PBEsol run on La2Cu2GeSn [P-6m2] finished: E_f = -0.62 eV atom⁻¹
PET-MAD-S 1.6 (machine-learned potential) run on In2AlGaTe2Se2 [No. 1] finished: E_f = -0.54 eV atom⁻¹
AM05 run on strontium disilicide [No. 194] (remark: doubtful: it includes the strain energy of another functional's geometry) finished: E_f = -0.42 eV atom⁻¹; vs experiment: SrSi2 (I41/amd): formation enthalpy = -120.9 kJ/mol, or -0.4177 eV/atom (298 K, Knudsen effusion mass spectrometry and weight loss)
r2SCAN run on intermetallic LiZn2GaMg [No. 119] finished: E_f = -0.01 eV atom⁻¹
PBEsol run on intermetallic La2Zn3Cd [No. 187] finished: E_f = -0.31 eV atom⁻¹
AM05 run on intermetallic VNi2 [No. 63] (remark: doubtful: it includes the strain energy of another functional's geometry) finished: E_f = -0.24 eV atom⁻¹
LDA run on InAlGaAs2Sb [No. 8] finished: E_f = -0.22 eV atom⁻¹
PBEsol run on BeCdGe2Sb4 [I-4] finished: E_f = 0.09 eV atom⁻¹
r2SCAN run on Cd6S2Te3Se [Cm] finished: E_f = -0.64 eV atom⁻¹
optPBE-vdW run on intermetallic Hf8Co2MgAg [No. 139] finished: E_f = -0.17 eV atom⁻¹
MACE-MPA-0 (machine-learned potential) run on intermetallic YRh [No. 194] finished: E_f = -0.76 eV atom⁻¹; vs experiment: YRh (Pm-3m): formation enthalpy = -152 kJ/mol (298 K, high temperature calorimetry)
rev-vdW-DF2 run on intermetallic TiTaAu [No. 129] finished: E_f = -0.31 eV atom⁻¹
PBEsol run on tantalum monosulfide [No. 187] finished: E_f = -0.83 eV atom⁻¹
PBEsol run on intermetallic TaNb2Cr2Mo [No. 65] finished: E_f = 0.08 eV atom⁻¹
HSE06 run on intermetallic CuNiSn4 [No. 166] finished: E_f = -0.06 eV atom⁻¹
PET-OMat-S (machine-learned potential) run on TaCu2 [Fmmm] finished: E_f = 0.10 eV atom⁻¹
PBEsol run on intermetallic MnCoPtAl [No. 216] finished: E_f = -0.51 eV atom⁻¹
optB88-vdW run on scandium rhodium aluminum silicide Sc3RhAl3Si2 [No. 189] (remark: doubtful: it includes the strain energy of another functional's geometry) finished: E_f = -0.86 eV atom⁻¹
PBEsol run on Mo2TiS3Se3 [R3] (remark: doubtful: it includes the strain energy of another functional's geometry) finished: E_f = -0.83 eV atom⁻¹
PBEsol run on Ga4Al2PSb5 [No. 156] finished: E_f = -0.13 eV atom⁻¹
MS1 run on hafnium tungsten gallium carbide HfWGaC [No. 164] (remark: doubtful: it includes the strain energy of another functional's geometry) finished: E_f = -0.33 eV atom⁻¹
MACE-MPA-0 (machine-learned potential) run on TaSi3CGe3 [No. 160] finished: E_f = 0.17 eV atom⁻¹
r²SCAN+SOC run on intermetallic ScZr2 [No. 139] finished: E_f = 0.05 eV atom⁻¹
PET-OMAD-S (machine-learned potential) run on intermetallic Zr3Zn [No. 223] finished: E_f = -0.12 eV atom⁻¹